With LDA, we obtain for GeSi₂O₆ (C222) (-2% [001] uniaxial strain) a calculated direct gap Eg,dir of 4.735 eV.
With PBEsol, we obtain for Ni₃Al₄ (C2/m) (-0.5% [010] uniaxial strain) an electronic density of states near the Fermi level (within about 0.2 eV) of 0.492 states/eV per atom.
Calculations on SnSi₅C₆ (C2) (pressure: 5 GPa) with r2SCAN yield an average volume per atom of 10.9 Å³/atom.
With PBE, we obtain for TaNbVN₃ (P3m1) an electronic density of states near the Fermi level (within about 0.4 eV) of 0.303 states/eV per atom.
Calculations on GaAlO₃ (R32) with r2SCAN yield a CBM effective mass of 0.34 m_0.
With PBEsol, we obtain for SrCaTi2O6 (I-42m) (+4.5% shear strain between [100] and [001]) a lowest zone-center optical phonon frequency (negative if imaginary) of -48.66 cm^-1.
Calculations on AgO₄I (I-42m) (+0.8% (001) biaxial strain) with HSE06@PBE yield a calculated band gap of 1.74 eV. In the lab, unstrained AgO4I (I41/a) shows an optical gap of 1.69 eV (powder, direct, UV-vis diffuse reflectance).
With HSE03, we obtain for Ta₂Mo₂O₁₁ (R-3m) a calculated band gap of 3.74 eV.
Calculations on calcite CaCO₃ (R-3c) (+0.8% (0001) biaxial strain) with r2SCAN yield an average volume per atom of 12.4 Å³/atom. As measured, unstrained CaCO3 (R-3c) has a volume of 12.24 Å³/atom (diffraction).
With MACE-MPA-0 (machine-learned potential), we obtain for ZnS (P3m1) (-3.6% (0001) biaxial strain) an average volume per atom of 19.2 Å³/atom. Experimentally, unstrained ZnS (10-layer polytype, P63mc) has a volume of 19.76 Å³/atom (diffraction).
Calculations on CdGePAs (R3m) (pressure: 2 GPa) with LDA yield an electronic density of states near the Fermi level (within about 0.2 eV) of 0.191 states/eV per atom and a mean Fermi velocity ⟨vF⟩ of 4.248 10⁵ m/s.
With PET-OMat-S (machine-learned potential), we obtain for hcp La (-0.8% (0001) biaxial strain) (remark: without LO-TO splitting) an ω_max(Γ) of 42 cm^-1.
Calculations on tetragonal AgGaS₂ (+3% (001) biaxial strain) with PBE (remark: without LO-TO splitting) yield an ω_max(Γ) of 341 cm^-1. As measured, unstrained AgGaS2 (I-42d) has a highest zone-centre phonon of 368 cm⁻¹ (a transverse E mode).
With PBEsol, we obtain for ReMn₅Pt₂ (Amm2) (-1.6% [001] uniaxial strain) a longest center-to-vertex distance in the Pt coordination polyhedron of 2.662 angstrom and a mean strain normal to the load axis of 0.419 %.
With HSE06, we obtain for ZnGeN2 (P3m1) (on the lattice of ZnSiN2) a calculated band gap of 1.01 eV. Experiment gives unstrained ZnGeN2 (Pna21) a band gap of 3.3 eV (approximate value).
With PBE+D3(BJ), we obtain for rhombohedral Bi2Se3 (R-3m) (-0.8% biaxial strain in the (0001) plane) a strain component in the direction normal to (0001) of 0.849 %.
With MACE-MPA-0+D3(BJ) (machine-learned potential), we obtain for PbYGaO₄ (I4mm) (remark: without LO-TO splitting) an ω_max(Γ) of 624 cm^-1.
With r2SCAN, we obtain for Hf2Ge (I4/mcm) (-1.5% biaxial strain in the (100) plane) (remark: doubtful) an E(ε) − E(0) of 8.730 meV per atom.
Calculations on Ag₃Cu₂NiAl₂ (Amm2) with PBE yield an electronic density of states near the Fermi level (within about 0.2 eV) of 0.347 states/eV per atom.
Calculations on ordered Ta₀.₅Nb₀.₅N (P321) with MACE-MPA-0 (machine-learned potential) yield an average volume per atom of 11.3 Å³/atom.
Calculations on ZrMoN2 (P-6m2) with r2SCAN yield a lowest zone-center optical phonon frequency (negative if imaginary) of 97.15 cm^-1.
With PBE+U, we obtain for SrMn₄O₇ (C2/c) an a-axis length of 14.40 angstrom, a b of 10.08 angstrom, a lattice constant c of 5.547 angstrom and a conventional-cell β of 111.1 deg.
Calculations on HgZn7Se4S4 (Pm) with PBE yield a calculated band gap of 1.01 eV.
Calculations on TiTaNbAl9 (Fmm2) with SevenNet-0 (machine-learned potential) yield a G_VRH of 26.15 GPa, an isotropic Young's modulus in the Voigt–Reuss–Hill (VRH) scheme of 73.10 GPa, a Poisson's ratio (Hill) of 0.398, a longitudinal wave velocity of the polycrystalline aggregate of 5.613 km s⁻¹, a polycrystalline shear wave velocity of 2.314 km s⁻¹ and a θD^el of 309.4 K.
With r2SCAN, we obtain for TaWNi6 (P-6m2) (-2.4% biaxial strain in the (0001) plane, other dimensions held) an average nearest-neighbor distance of 2.442 angstrom, a d_min(Ni–first shell) of 2.413 angstrom and a longest center-to-vertex distance in the Ni coordination polyhedron of 2.585 angstrom.
Calculations on InGa₄AlP₆ (P3m1) with HSE06@PBE yield a calculated band gap of 1.66 eV.
Calculations on AgFeO₂ (Cmcm) (+1% [100] uniaxial strain) with r2SCAN+rVV10 yield a largest atomic spin magnetic moment of 3.899 μ_B.
Calculations on NiAl3 (C2/m) with PET-OMat-S (machine-learned potential) yield an E_f of -0.24 eV atom⁻¹. When NiAl3 (orthorhombic, Pnma) is measured, the formation enthalpy is -36 kcal/mol, or -0.39 eV/atom (298 K).
Calculations on ZrVN2 (P-6m2) with revPBE (remark: doubtful) yield a mean Fermi velocity ⟨vF⟩ of 3.078 10⁵ m/s.
With PET-OMat-S (machine-learned potential), we obtain for Sc₄AlBN₆ (P3m1) an average volume per atom of 12.6 Å³/atom.
With PBEsol+D3, we obtain for CuSeO₄ (Cmcm) a magnetic moment of 0.17 μB/atom.
With PW91, we obtain for Ga₃P₂As (P3m1) a CBM effective mass of 0.09 m_0.